formula	space group	case	theory	remark	mean atomic volume [Å^3/atom]	measured
Al3 Au2	P-3m1	-	PET-OMAD-S (machine-learned potential)	-	17.6	-
Mg5 Mn1 S6	C2/m	-	r²SCAN	-	17.5	-
As2Ga2S3Te3	R3m	-0.5% biaxial strain in the (0001) plane	r2SCAN+rVV10	-	23.2	-
Ag1 Cu1 Pb1 Y1	F-43m	-	MACE-MPA-0 (machine-learned potential)	-	21.5	-
Ba3 F1 In1 O4	I4/mcm	-	GGA-PBEsol	-	17.8	-
BaCdMnO4	Fmm2	-	GGA-PBEsol	doubtful: it relaxed to a cell whose proportions differ from the given one's by over 8%	12.7	-
C1 Sc2 Sr4	I4_1/amd	at 4.5 GPa	r²SCAN	-	31.1	-
tetradymite-type Bi2SeTe2	R-3m	-	r2SCAN+rVV10	-	33.0	-
Mo1 S2 Se2 Te2 W2	P3m1	-1.5% biaxial strain in the (0001) plane	SevenNet-0+D3(BJ) (machine-learned potential)	-	20.4	-
Ca1 Ge3 Mn3 O12 Si1	R-3	-	HSE	not the ground state	9.6	-
Ti3NbFe2	P4/mmm	-	LDA	-	13.6	-
MnBr2	C2/m	-	rVV10	-	26.7	-
Hf1 Mo2 O10 Ti1	P-1	+0.8% uniaxial strain along [001]	GGA-PBEsol	-	15.8	-
Co2 Mn1 Pt8	C2/m	-1% biaxial strain in the (100) plane	PET-OMat-S (machine-learned potential)	-	14.6	-
Ag3 Bi1 Se4	I-42m	-	GGA-PBEsol	-	27.3	-
Ba1 In3 Mg1	I-4m2	-	LDA	-	27.4	-
C12H12S4	P21/c	at 8 GPa	rVV10	doubtful: the cell isn't fully relaxed	8.1	C12H12S4 (P21/c) at ambient pressure: volume 10.66 Å³/atom (296 K, diffraction)
Au3 Mn2 Zn1	Cmmm	-	GGA-PBEsol	-	15.5	-
Ge1 O6 Pb1 S1	P312	-	r²SCAN	-	12.0	-
Se5 Sn3 Te3 V1	P3m1	-	r2SCAN+rVV10	-	27.3	-
Co3 Si5 Ta1	Imm2	-	MACE-MPA-0 (machine-learned potential)	-	13.9	-
CSe2	P42/mnm	-	HSE06+D3	doubtful: it relaxed to a cell whose proportions differ from the given one's by over 8%	35.7	-
Cs2InBiBr6	Fm-3m	-1% biaxial strain in the (001) plane	PET-OMat-S (machine-learned potential)	-	42.5	-
Ag1 Ba4 Cu1 O8 Sc2	I4/mmm	-	GGA-PBEsol	-	18.6	-
B2 Fe5 Ga1	I4/mcm	-	GGA-PBEsol	-	9.9	-
Fe1 Ir3	Pm-3m	+1.6% uniaxial strain along [001]	BEEF-vdW	-	14.1	-
PtO	F-43m	-	OFR2	-	14.4	PtO (P42/mmc): volume 12.34 Å³/atom (diffraction)
Ga4 Pd3 Ru1 Sr2	P-4m2	-	GGA-PBEsol	-	19.3	-
Ni5 Pt7	Pmm2	+2% biaxial strain in the (010) plane	MEAM (force field)	-	13.7	-
Co1 Si1 Ta1	R-3m	-	GGA-PBEsol	-	14.9	-
Pt6Pd5Si	Cmmm	-	PET-OMat-S (machine-learned potential)	-	15.2	-
Mg2 O6 Sb1 Y1	R3	-	GGA-PBEsol	-	11.7	-